First-principles data

Rb2U2O7 (P21/c) was studied in r²SCAN+SOC, where its intrinsic electrical conductivity in the most conductive direction divided by the relaxation time at 900 K equals 0.00060 ×10¹⁸ per Ω m s, its undoped σ/τ along the second-best conducting axis at 900 K equals 0.00052 ×10¹⁸ per Ω m s and its σ/τ (no doping, third principal direction, T = 900 K) equals 0.00014 ×10¹⁸ per Ω m s. Within HSE06, NiGaAlO4 (Imma, no. 74) is found to have a high-frequency dielectric constant ε∞ of 3.63, a RI of 1.90, a birefringence δ of 0.006, a reflectivity below the band gap of 0.097 and a high-frequency polarizability α∞ of 7.54 Å³ per formula unit. Within r2SCAN, pyrite FeS2 (Pa-3) (remark: without LO-TO splitting) is found to have a maximum zone-center phonon frequency (no LO-TO splitting) of 448 1/cm. Measurements on it find a highest zone-centre phonon of 430 cm⁻¹ (pyrite, cubic, single crystal, 300 K, micro-Raman). Li2WO3(TeO3) (P21/c, no. 14) (for T = 300 K) was studied in r2SCAN, where its median phonon mean free path for heat conduction equals 22 nm, its median group speed of heat-conducting phonon modes equals 2.3 km/s and its median relaxation time τ of the heat carriers equals 9.2 ps.